Calculated properties

We ran HSE03 on orthorhombic CuGeO3 (Pmma) (+1% biaxial strain in the (001) plane) (remark: not the ground state) and found that its net spin moment is 0.20 μ_B/atom.
We ran r2SCAN on TaFeNiAl (F-43m) (at the lattice parameters of TaFeIrAl) and found that its net spin moment is 0.50 μ_B/atom.
When TiCo<sub>2</sub>Pt (Cmmm) is calculated with AM05, the net spin moment is 0.45 μ_B/atom.
When MnAu<sub>2</sub> (I4/mmm) is calculated with PBEsol, the net spin moment is 1.32 μ_B/atom. Experiment gives it a saturation moment per atom of 1.16 μB (tetragonal, in a saturating field, field-induced ferromagnetic state, extrapolated to infinite field and 0 K, magnetization).
We ran LDA on Mn3Ni2 (P4/mmm) (remark: doubtful) and found that its net spin moment is 1.76 μ_B/atom.
We ran HSE06 on CoCu<sub>5</sub> (P4/mmm) (ε_[001] = +2.25%, uniaxial) and found that its net spin moment is 0.37 μ_B/atom.
When FeC<sub>2</sub>N<sub>2</sub>S<sub>2</sub> (P-1) is calculated with rVV10, the net spin moment is 0.00 μ_B/atom.
We ran r2SCAN on Mn<sub>5</sub>Si (Cmmm) (remark: doubtful) and found that its net spin moment is 0.43 μ_B/atom.
When MoPbO<sub>2</sub> (C2/m) is calculated with r²SCAN+rVV10, the net spin moment is 0.00 μ_B/atom.
We ran rMS-RPBEl on VPb<sub>2</sub>Cl<sub>6</sub> (C2/m) and found that its net spin moment is 0.33 μ_B/atom.
We ran r2SCAN on MnIr5 (P2/m) and found that its net spin moment is 0.34 μ_B/atom.
We ran TASK on Tl<sub>2</sub>MnSnSe<sub>4</sub> (I-42m) and found that its net spin moment is 0.00 μ_B/atom.
We ran SCAN0 on BaSrLaRuO<sub>6</sub> (R3) (remark: not the ground state) and found that its net spin moment is 0.30 μ_B/atom.
When CdLa2VO6 (R-3) is calculated with PBEsol, the net spin moment is 0.10 μ_B/atom.
When V<sub>2</sub>AgPd<sub>5</sub> (I4/mmm) (at the lattice parameters of V<sub>2</sub>NiPd<sub>5</sub>) is calculated with PBEsol, the net spin moment is 0.42 μ_B/atom.
When B20 manganese silicide is calculated with HSE06, the net spin moment is 1.28 μ_B/atom. Experiment gives it a saturation moment per atom of 0.2 μB (cubic B20, single crystal, SQUID magnetometry).
We ran r²SCAN+rVV10 on Sc<sub>2</sub>Mn<sub>2</sub>RuSn (C2/m) and found that its net spin moment is 1.18 μ_B/atom.
We ran PBEsol+SOC on YLuCo2C2 (Fmmm) and found that its net spin moment is 0.14 μ_B/atom.
We ran PBEsol on C15 TaCo<sub>2</sub> (Fd-3m) and found that its net spin moment is 0.19 μ_B/atom.
We ran PBEsol+U on GdPb<sub>3</sub> (R-3m) and found that its net spin moment is 1.82 μ_B/atom.
When MnGaGe (P4/nmm) (ε_[100] = -2.4%, uniaxial) is calculated with vdW-DF, the net spin moment is 0.79 μ_B/atom. Experimentally, unstrained MnGaGe (Cu2Sb type, P4/nmm) has a saturation moment per atom of 0.553 μB.
When Sr<sub>2</sub>Mn<sub>2</sub>OTe<sub>2</sub>F<sub>2</sub> (I4/mmm) (ε_[110] = -0.5%, uniaxial) is calculated with EV93, the net spin moment is 0.00 μ_B/atom.
We ran PBEsol+U on AgNi<sub>2</sub>AlO<sub>4</sub> (I-42m) ((110) biaxial strain, ε = +2.4%) and found that its net spin moment is 0.50 μ_B/atom.
When MnRhPtAu (Pmmm) is calculated with OFR2, the net spin moment is 0.00 μ_B/atom.
When NbRhSb (F-43m) is calculated with r²SCAN-L, the net spin moment is 0.33 μ_B/atom.
We ran r2SCAN on ScCo2Hf (Fm-3m) and found that its net spin moment is 0.29 μ_B/atom.
When Mn<sub>2</sub>AlSi (Immm) is calculated with r2SCAN, the net spin moment is 1.20 μ_B/atom.
We ran PBEsol0 on InMnGaF6 (P312) (+1.5% biaxial strain in the (0001) plane) and found that its net spin moment is 0.56 μ_B/atom.
When TiFeCoSi (F-43m) ((001) biaxial strain, ε = +1.5%) is calculated with MS-B86bl, the net spin moment is 0.25 μ_B/atom. In the lab, unstrained TiFeCoSi (F-43m) shows a saturation moment per atom of 0.3108 μB (magnetometry).
When Co<sub>4</sub>PtNi (P6/mmm) (under an applied pressure of 12 GPa) is calculated with BLYP, the net spin moment is 1.30 μ_B/atom.
We ran r2SCAN on FeMn<sub>2</sub>CoAl<sub>2</sub> (I4/mmm) and found that its net spin moment is 1.77 μ_B/atom.
When Er<sub>2</sub>BiN<sub>2</sub> (I4/mmm) (at the lattice parameters of Er<sub>2</sub>BiO<sub>2</sub>) is calculated with PBEsol, the net spin moment is 1.20 μ_B/atom.